Computed values

GGA-PBE run on MnNiF₄ in Cmmm (remark: not the ground state) finished: calculated band gap = 0.3 eV
r2SCAN meta-GGA run on KScZr₂O₆ in Amm2 finished: calculated band gap = 3.9 eV
GGA-PBEsol run on Cu3Au-type Ag₃Au finished: calculated band gap = 0.0 eV
GW (G0W0 from PBE) run on TlBiCl₄ in Cmmm finished: calculated band gap = 3.1 eV
GGA-PBE run on Sr₂HfRuO₆ in I4/m, +2% (100) biaxial strain, out-of-plane dimension fixed finished: calculated band gap = 0.0 eV
LDA (VWN) run on LuBi₂N₃ in Immm (remark: doubtful: the gap is so narrow that the bands may be crossed or inverted) finished: calculated band gap = 0.1 eV
GGA-PBE run on AlBP₂, two-dimensional structure finished: calculated band gap = 1.7 eV
PBE0@PBE run on SnSi₅Ge₆ in Pmm2 (remark: doubtful: the step to a band edge, which was taken from another method's bands, may not hold here) finished: calculated band gap = 1.4 eV
GGA-PBE run on NbSiC₂ in P3̄m1 finished: calculated band gap = 0.0 eV
HSE06 hybrid DFT run on ordered PbZr₀.₅Ti₀.₅O₃ in Pmm2 (remark: doubtful: the cell's symmetry or starting geometry may have kept it from a lower structure) finished: calculated band gap = 3.4 eV
HSE06 hybrid DFT run on ordered In₀.₄Ga₀.₂Al₀.₄P in R3m, uniaxially strained by +2.4% along [11̄00] finished: calculated band gap = 1.8 eV
HSE06 hybrid DFT run on CdTe finished: calculated band gap = 1.3 eV [expt.: band gap = 1.44 eV]